First-principles data

Compound, Symmetry, Case, observed, Functional, Remark, Magnetic moment [Bohr magnetons per atom]
orthorhombic MnFe2Pt4Ni5, Pmmm, -, -, LAK, -, 1.4
L10 FePt, P4/mmm, -, net moment = 1.7 μB/atom, GGA-PBE, -, 1.6
tetragonal MnFe2Al, I4/mmm, -, "MnFe2Al (L2_1, Fm-3m): saturation moment per atom = 0.395 μB", r²SCAN, -, 0.9
hexagonal Li2Ni3NbO8, P63mc, -, -, GGA-PBE, -, 0.2
tetragonal KNiF3, P4/mmm, pressurized to 1.5 GPa, -, DFT-LDA, -, 0.0
tetragonal SrInVO4, I4mm, pressurized to 7.5 GPa, -, GGA-PBEsol, -, 0.1
monoclinic RhCo2, C2/m, -2% [010] uniaxial strain, -, DFT-LDA, -, 1.0
monoclinic Sr3VCrO6, C2/c, -, -, PBE+U, -, 0.1
tetragonal MgVPCl, P4/mmm, biaxially strained by -2.25% in the (001) plane, -, LDA (VWN), -, 0.0
tetragonal ordered Co3Ge0.5Si0.5, P4/mmm, -, -, DFT-LDA, -, 0.3
tetragonal NaMnTaO4, P4122, -, -, PBE+U, -, 0.0
monoclinic CsCuMnF6, C2/c, -, -, r²SCAN, -, 0.0
orthorhombic Mg2Gd2AlSi4, Cmce, -, -, PBE+U, -, 1.6
PtCoNi2B2, Fmm2, -, -, r²SCAN, -, 0.2
B2 CoGa, Pm-3m, on the lattice of CoAl, -, revPBE, -, 0.0
Ni2Cu, Fm-3m, at 20 GPa, -, optB88-vdW, -, 0.3
tetragonal FePt3, P4/mmm, biaxially strained by +2.25% in the (001) plane, "unstrained FePt3 (disordered, Fm-3m): saturation moment per atom = 1 μB (disordered by plastic deformation, 24.9 at.% Fe)", GGA-PBE, -, 0.0
B2 NiMn, Pm-3m, -1.5% uniaxial strain along [111], -, DFT-LDA, -, 2.2
Mn3O4, I41/amd, -, "saturation moment per atom = 0.2643 μB (spinel, single crystal, magnetometry)", HSE, not the ground state, 1.9
rhombohedral MnVN2, R-3m, -2% [11-20] uniaxial strain, -, GGA-PBE, -, 0.8
monoclinic Nb2TiVSe8, C2/m, biaxially strained by +1.5% in the (001) plane, -, DFT-LDA, -, 0.1
MnBr2, -, "atomically thin sheet, +1% in-plane biaxial strain", -, GGA-PBEsol, -, 1.7
CoCu, P-6m2, "-2.4% biaxial strain in the (11-20) plane, other dimensions held", -, r²SCAN, -, 0.9
Fe2PtNi2, Cm, -, -, GGA-PBEsol, -, 1.4
monoclinic Co3Se4, -, -, -, GGA-PBE, -, 0.0
CoS2, Pa-3, spins ferromagnetic, "CoS2 (pyrite, Pa-3): saturation moment per atom = 0.27 μB", GGA-PBEsol, doubtful, 0.3
MoCr3O8, Cmmm, -, -, HSE, -, 0.7
orthorhombic Fe3C, Pnma, -, "saturation moment per atom = 1.2 μB (cementite, 291 K, average per Fe atom at 18 C)", DFT-LDA, -, 1.3
Ba4CrMo2O12, R-3m, -, -, r²SCAN, -, 0.1
tetragonal MnFeNi6, P4/mmm, -, -, LAK, -, 1.4
orthorhombic MnFeNi2P2, Pmn21, +2% [100] uniaxial strain, -, DFT-LDA, -, 0.5
cubic Mo4AlSe8, F-43m, relaxed from F-43m, -, GGA-PBE, -, 0.1